Simulation summary

1. Al$_{2}$As$_{3}$Ga in I$\bar{4}$m2: DFT-PBE E$_{form}$ -0.43 eV per atom
2. Al$_{2}$O$_{5}$Zr in Cmcm, +3% biaxial strain in (001), no Poisson relaxation: DFT (r2SCAN) nearest-neighbor distance averaged over all atoms 1.927 angstrom, smallest first-neighbour distance of aluminum 1.856 angstrom, first-shell Al bond distance (max.) 2.273 angstrom
3. HfO$_{8}$Ti$_{2}$W in Cmm2: DFT-PBEsol average DOS within approximately ±0.4 eV of the Fermi level 0.417 states/eV per atom, DOS spin polarization near E$_{F}$ 29.98 %, maximum site-projected spin moment 0.620 μ_B
4. BrCuPSb in P3m1: r²SCANh calculated min. direct gap 1.250 eV
5. NaAgH2O2 in Pma2, +2.4% biaxial strain in the (010) plane: vdW-DF-cx electron effective mass 0.64 mₑ
6. AlAsIn$_{4}$P$_{4}$ in Imm2: DFT-PBE lattice parameter a 4.176 angstrom, cell parameter along the b axis 4.176 angstrom, unit cell dimension c 29.54 angstrom, ρ 4.416 g/cm^3, nearest-neighbor distance averaged over all atoms 2.538 angstrom
7. NiSn$_{2}$Zn in P$\bar{3}$m1, -1% biaxial strain parallel to (0001): DFT (r2SCAN) density of states at the Fermi level 0.377 states/eV per atom, mean Fermi velocity ⟨v$_{F}$⟩ 9.175 10⁵ m/s, E(ε) − E(0) 2.164 meV per atom, average in-plane stress (tensile positive) -1.839 GPa
8. MgZnO2 in R-3m, -2.4% biaxial strain in the (0001) plane: DFT-PBE E(ε) − E(0) 13.13 meV per atom, average in-plane stress (tensile positive) -8.920 GPa
9. AuC6 in P6/mmm, at 9 GPa: r²SCAN+SOC volume 10.7 Å³/atom
10. Pt$_{2}$Si$_{3}$V in Pmc2$_{1}$, -2.4% biaxial strain parallel to (001): DFT-PBEsol volume 13.7 Å³/atom
11. CoGa$_{4}$Th in Cmcm, ε_[001] = -4.5%, uniaxial: AM05 volume 16.9 Å³/atom
12. LuO$_{3}$Y in P$\bar{3}$m1, +1% biaxial strain in (0001), no Poisson relaxation: DFT-PBEsol calculated E$_{g}$ 4.14 eV
13. Al$_{5}$As$_{2}$P$_{3}$ in R3m: MACE-MPA-0 (machine-learned potential) (remark: without LO-TO splitting) highest Γ-point phonon frequency 434 cm⁻¹
14. Fe$_{2}$MnPd$_{3}$ in Pmmm: MACE-MPA-0 (machine-learned potential) incompressibility 156 GPa
15. orthorhombic Li$_{2}$NiO$_{2}$: DFT-PBEsol lattice parameter a 2.763 angstrom, cell parameter along the b axis 3.791 angstrom, unit cell dimension c 8.742 angstrom, ρ 3.793 g/cm^3, nearest-neighbor distance averaged over all atoms 1.896 angstrom; vs experiment: a = 2.779, b = 3.743, c = 9.026 Å (diffraction, on the paper's own axes)
16. HfPt$_{2}$Sr in Amm2: PET-OMAD-S (machine-learned potential) lowest zone-center optical phonon frequency (negative if imaginary) 62.80 cm⁻¹